First-principles data

Q: What does DFT (r2SCAN) give for Mn₄NiSn₄ [No. 124]?
A: The average volume per atom is 20.9 A^3/atom.

Task: estimate the DFT (r2SCAN) result for LiTiPt₂ [No. 225].
Answer: average volume per atom 14.3 A^3/atom

Task: estimate the DFT (r2SCAN) result for SrGa2(SeO3)4 [P-1].
Answer: average volume per atom 13.8 A^3/atom

When TaNiB2 (Pnma) is measured, the volume is 9.58 Å³/atom (diffraction).
Task: estimate the DFT (r2SCAN) result for TaNiB₂ [No. 63].
Answer: average volume per atom 9.4 A^3/atom

Q: What does DFT (r2SCAN) give for VSi₄ [No. 21]?
A: The average volume per atom is 14.8 A^3/atom.

Task: estimate the DFT (r2SCAN) result for Pd₄VMo₇N₆ [No. 160].
Answer: average volume per atom 11.6 A^3/atom

Task: estimate the r2SCANh result for Ca₁₆AuTi₁₅O₄₆(O₂) [No. 1].
Answer: average volume per atom 11.3 A^3/atom

Experimentally, CoNbO4 (C2/m) has a volume of 11.76 Å³/atom (diffraction).
Q: What does DFT (r2SCAN) give for CoNbO₄ [No. 12]?
A: The average volume per atom is 11.7 A^3/atom.